DFT results

When Cd2Zr3O8 in C2/m (+1.5% biaxial strain in the (010) plane) is calculated with PET-MAD-S 1.6 (machine-learned potential), the atomic volume is 14.4 Å3/atom. We ran r2SCAN on CaNbS3 in Pm-3m, cubic and found that its atomic volume is 22.2 Å3/atom. We ran LDA on RbKNaCuF6 in F-43m, cubic and found that its atomic volume is 13.3 Å3/atom. When ScCu3O6 in Cmmm, orthorhombic (-1.5% axial strain in the [010] direction) is calculated with PBEsol, the atomic volume is 10.1 Å3/atom. We ran HSE06 on Ti4PtNiAl6 in Imm2, orthorhombic and found that its atomic volume is 15.0 Å3/atom. We ran r2SCAN+D3(BJ) on C2H6Mg in P21/c, monoclinic and found that its atomic volume is 8.3 Å3/atom. We ran r2SCAN on TiO2(B) in C2/m (-0.5% uniaxial strain along [100]) and found that its atomic volume is 11.9 Å3/atom. In experiments on unstrained TiO2 (P42/mnm), the volume is 10.41 Å³/atom (diffraction). We ran CHGNet 0.3.0 (machine-learned potential) on NiAg2CuO4 in P2/m (+1% biaxial strain in the (001) plane) and found that its atomic volume is 12.5 Å3/atom. When Pt2Sn3 in P21/m, monoclinic (under biaxial strain of +1.5% in the (010) plane) is calculated with PBEsol, the atomic volume is 22.4 Å3/atom. Experimentally, unstrained Pt2Sn3 (P63/mmc) has a volume of 21.08 Å³/atom (diffraction). We ran HSE06 on BaSr3O8 in Fmmm, orthorhombic (-2% axial strain in the [001] direction) and found that its atomic volume is 15.8 Å3/atom. We ran PBEsol on HgCdTeSe in P4/mmm, tetragonal and found that its atomic volume is 24.9 Å3/atom. When Pb2TiO4 in I4/mmm, tetragonal (at p = 3 GPa) is calculated with PBEsol, the atomic volume is 13.5 Å3/atom.